Calculated properties

GW (G0W0 from PBEsol) run on Na2MgHgF6 (space group R3) finished: calculated smallest direct gap = 6.256 eV
TASK run on Ga3PAs2 (space group I-4m2), +1.2% isotropic strain within the (001) plane finished: calculated smallest direct gap = 1.899 eV
HISS run on ordered PbSe0.5Te0.5 (space group Pmm2), uniaxially strained by +2.4% along [010] finished: calculated smallest direct gap = 0.882 eV, E_strain = 5.994 meV/atom, uniaxial stress (tension positive) = 2.366 GPa; vs experiment: unstrained PbSe0.5Te0.5 (alloy, Fm-3m): band gap = 0.3 eV (300 K, optical gap)
DSH run on KAlO2 (space group C2) finished: calculated smallest direct gap = 8.061 eV
DFT-HSE06 run on Cs4SiGeS6 (space group Cm), 4 GPa finished: calculated smallest direct gap = 3.830 eV
B1WC run on RbMgBi (space group P4/nmm), -2.25% isotropic strain within the (110) plane finished: calculated smallest direct gap = 1.291 eV, E_strain = 5.783 meV/atom, half-trace of the in-plane stress tensor (compression negative) = -1.188 GPa
DFT-HSE06 run on Li3SbSe4 (space group I-42m) finished: calculated smallest direct gap = 2.513 eV
DFT-HSE06 run on ordered CaS0.5Te0.5 (space group R-3m) finished: calculated smallest direct gap = 3.149 eV